KSrCuBr4 [P2_1/m, no. 11] by hybrid DFT (HSE06) → calculated direct gap Eg^dir 4.02 eV, calculated band-gap energy (incl. SOC) 3.95 eV
Li4CaP2 [R-3m] by hybrid DFT (HSE06) → calculated direct gap Eg^dir 2.79 eV, calculated band-gap energy (incl. SOC) 1.72 eV
K2NpSe3 [C2/m, no. 12] by hybrid DFT (HSE06) → calculated direct gap Eg^dir 2.52 eV
InPS4 [C2221] by hybrid DFT (HSE06) → calculated direct gap Eg^dir 2.99 eV, calculated band-gap energy (incl. SOC) 2.99 eV; vs lab value: InPS4 (I-4): band gap = 3.44 eV
Ho2HfS5 [Pnma, no. 62] by DFT (r2SCAN) (remark: 4f levels left out) → calculated direct gap Eg^dir 1.55 eV, calculated band-gap energy (incl. SOC) 1.51 eV, calculated smallest same-k valence-to-conduction gap with SOC 1.51 eV
C8H14ClNO [P21] by hybrid DFT (HSE06) → calculated direct gap Eg^dir 5.06 eV, calculated band-gap energy (incl. SOC) 5.06 eV
FePdBr4 [I-4] by hybrid DFT (HSE06) → calculated direct gap Eg^dir 2.34 eV
Y2SnAt2 [R-3m, no. 166] by r²SCAN+rVV10 → calculated direct gap Eg^dir 0.72 eV, calculated band-gap energy (incl. SOC) 0.00 eV